According to r2SCAN+rVV10, B2 thallium bromide has a ρ of 7.68 g/cc and a crystal binding energy relative to isolated atoms of 2.87 eV atom⁻¹. Measurements on it find a density of 7.5 g/cm³ (298 K) and a cohesive energy of 2.4 eV per atom.

At the r2SCAN+U+rVV10 level, Cs<sub>2</sub>NiPdCl<sub>6</sub> [P4/mmm, No. 123] shows a theoretical E<sub>g</sub>^dir of 0.99 eV.

According to r2SCAN+rVV10, LiSi<sub>2</sub>BO<sub>6</sub> [C2, No. 5] has a formation energy per atom of -2.85 eV atom⁻¹.

According to r2SCAN+rVV10, Bi<sub>2</sub>O<sub>2</sub>(SeO<sub>3</sub>) [Cc, No. 9] has a formation energy per atom of -1.23 eV atom⁻¹. In experiments on Bi2O2(SeO3) (Aem2), the formation enthalpy is -959.49 kJ/mol (298.15 K, determinations scatter widely, none recommended, calorimetry).

At the r2SCAN+D4 level, NSe<sub>2</sub>Br<sub>3</sub> [Fmm2, No. 42] shows a ρ of 3.86 g/cc and a signed distance to the hull of all other phases (positive above) of 281 meV per atom.

According to DFT (r2SCAN), TaNi3 [P21/m] has a volume of 12.0 Å³/atom. In experiments on TaNi3 (Pmmn), the volume is 12.34 Å³/atom (diffraction).

According to r2SCAN+rVV10, Hf<sub>2</sub>PoBr<sub>6</sub> [C2/m, No. 12] has a formation energy per atom of -1.39 eV atom⁻¹.

At the DFT (r2SCAN) level, U<sub>3</sub>O<sub>8</sub>(OH)<sub>2</sub> [P-1, No. 2] shows a ρ of 6.72 g/cc, a signed distance to the hull of all other phases (positive above) of -12 meV per atom and a crystal binding energy relative to isolated atoms of 6.10 eV atom⁻¹.